rocksalt magnesium oxide was studied in r²SCAN+D3(BJ), where its volume per atom equals 9 Å³/atom. As measured, it has a volume of 9.35 Å³/atom (300 K, diffraction). Within GGA-PBEsol, Mg6SbAs3 [Cm] is found to have a volume per atom of 22 Å³/atom. Within GGA-PBEsol, BaB6 (barium hexaboride) [Pm-3m] is found to have a mass per unit volume of 4.385 g cm⁻³, a mean nearest-neighbour distance of 1.935 Å, an a of 4.246 Å and an average distance from the Ba site to its 24 nearest neighbors of 3.126 Å. Experimentally, it has a density of 4.36 g/cm³ (cubic, 289 K) and a = 4.28 Å (CaB6 type, X-ray diffraction). Within r²SCAN, NaAg2 [Fd-3m] (+0.5% equibiaxial strain in (001)) is found to have a ρλ figure of merit for c-axis transport of 13.61 10⁻¹⁶ Ω m². SrAl2Ge2 [P-3m1] was studied in PET-MAD-S 1.6 (machine-learned potential), where its volume per atom equals 23 Å³/atom. CsCl-type nickel monoaluminide was studied in r²SCAN, where its volume per atom equals 12 Å³/atom. As measured, it has a volume of 11.96 Å³/atom (diffraction). Within GGA-PBE, Cs3KBr4 [Pm-3m] is found to have a calculated energy gap of 4.1 eV. Within PBE+D3(BJ), zinc-blende BP [F-43m] (-1.5% biaxial strain in the (111) plane) is found to have a directional harmonic mean hole mass ⟨1/m_h*⟩⁻¹ of 0.292 m₀, an elastic strain energy of 7.559 meV per atom and an average in-plane stress (tensile positive) of -7.120 GPa.